{"formula": "diopside (CaMgSi2O6)", "sg": "C2/c", "xc": "PBE", "bulk modulus K [GPa]": 98, "observed": "bulk modulus 114 GPa (diopside, 298 K, isothermal)"}
{"formula": "TmPO4", "sg": "I4_1/amd, No. 141", "xc": "r2SCAN, Reuss's bound at 300 K", "bulk modulus K [GPa]": 153, "observed": "bulk modulus 144 GPa (zircon, 300 K, high-pressure XRD)"}